tetragonal Sr2HfZrO6 (P4/m, no. 83) (in the Sr2HfTiO6 lattice) was studied in PBE, where its computed energy band gap equals 3.6 eV.
rhombohedral SrAl2SnO6 (R32, no. 155) (at p = 12 GPa) was studied in PBEsol, where its computed energy band gap equals 0.8 eV.
In experiments on ZnO (P63mc), the band gap is 3.4 eV. rock-salt zinc monoxide (Fm-3m, no. 225) was studied in GW (G0W0@PBE), where its computed energy band gap equals 1.9 eV.
rhombohedral Ir3Se8 (R-3, no. 148) was studied in r²SCAN, where its computed energy band gap equals 0.0 eV.
monoclinic PbSbS2Br (C2/m, no. 12) (uniaxial [100] strain of +1%) was studied in HSE06@PBE, where its computed energy band gap equals 1.9 eV.
trigonal In3Ga2AlSb6 (P3m1, no. 156) was studied in revTPSS, where its computed energy band gap equals 0.0 eV.
rhombohedral Ga2Al3N4As (R3m, no. 160) was studied in PBEsol, where its computed energy band gap equals 0.0 eV.
In the lab, unstrained CuBr (cubic, F-43m) shows a band gap of 2.94 eV (293 K). CuBr (P63mc) (on the lattice of CuCl) was studied in r²SCAN, where its computed energy band gap equals 1.3 eV.
trigonal Zn2SnTe3 (P3m1, no. 156) (in the Zn2GeTe3 lattice) was studied in rev-vdW-DF2, where its computed energy band gap equals 0.2 eV.
Within SCAN, monoclinic Hg2CdTe3 (C2, no. 5) is found to have a computed energy band gap of 0.8 eV.
Within HSE03, hexagonal SnSiO4 (P63mc, no. 186) (in the GeSiO4 lattice) is found to have a computed energy band gap of 5.8 eV.
Within LDA, rhombohedral YHfC2 (R-3m, no. 166) is found to have a computed energy band gap of 0.0 eV.
Within LDA, trigonal GeSSe (P3m1, no. 156) (uniaxial [1-100] strain of +0.5%) is found to have a computed energy band gap of 0.0 eV.
Within PBE, monoclinic TaWMo2N2 (P21/m, no. 11) (uniaxial [100] strain of +3%) is found to have a computed energy band gap of 0.0 eV.
As measured, unstrained MnBi2Te4 (R-3m) has a band gap of 0.17 eV (single crystal, 30 K, infrared interband onset). rhombohedral MnBi2Te4 (R-3m, no. 166) (+3% biaxial strain parallel to (0001), zero out-of-plane strain) was studied in LDA, where its computed energy band gap equals 0.4 eV.
Within LDA, hexagonal Y2InGaO6 (P-6m2, no. 187) (at p = 16 GPa) is found to have a computed energy band gap of 2.7 eV.
NaLuSe2 (R-3m) was studied in r²SCAN, where its computed energy band gap equals 2.3 eV.
trigonal MgCd2ZnO4 (P3m1, no. 156) ((10-10) in-plane biaxial strain of -2.4%) was studied in HSE06, where its computed energy band gap equals 1.5 eV.
monoclinic Ta2ZrCN2 (Cm, no. 8) was studied in PBE, where its computed energy band gap equals 0.0 eV.
Within PBE, Cu2NF (P-4m2) (+1.5% biaxial strain in the (001) plane) is found to have a computed energy band gap of 0.0 eV.
In the lab, unstrained ZnSnO3 (R-3) shows an optical gap of 3.7 eV (at an unstated temperature, by optical absorption). Within LDA, monoclinic ZnSnO3 (zinc tin trioxide) (C2/m, no. 12) (uniaxial [001] strain of -3%) is found to have a computed energy band gap of 0.8 eV.
Within r²SCAN+D3(BJ), TiRu2Al (P4/mmm) (+3% uniaxial strain along [001]) is found to have a computed energy band gap of 0.0 eV.
Within HSE06@PBE, rhombohedral Li2TaNbS6 (R3, no. 146) is found to have a computed energy band gap of 2.1 eV.
cubic ZrGeSi4N8 (F-43m, no. 216) was studied in GFN1-xTB (tight binding), where its computed energy band gap equals 2.0 eV.
Within PBE, tetragonal Ba3ZrTi2O9 (P4/mmm, no. 123) ((001) in-plane biaxial strain of +1%) is found to have a computed energy band gap of 1.7 eV.
monoclinic AsGaY2N4 (Pm, no. 6) was studied in HSE06@PBE, where its computed energy band gap equals 1.0 eV.
Sn4GeSi3 (Pmm2) (+2.4% biaxial strain in the (010) plane) was studied in HSE06, where its computed energy band gap equals 0.2 eV.
Within GLLB-SC, orthorhombic Cd2ZnF6 (Immm, no. 71) is found to have a computed energy band gap of 6.1 eV.
Within HSE06, MgCoGeO4 (Imma) (+1% biaxial strain in the (010) plane) is found to have a computed energy band gap of 3.3 eV.
tetragonal Mg3ZnO4 (P4/mmm, no. 123) was studied in HSE03, where its computed energy band gap equals 4.3 eV.
Within PBEsol, thortveitite-type indium pyrosilicate ((001) in-plane biaxial strain of +1%) is found to have a computed energy band gap of 2.8 eV.
hexagonal Al4SbPS3 (P-6m2, no. 187) (at p = 2 GPa) was studied in PBE+D3(BJ), where its computed energy band gap equals 0.0 eV.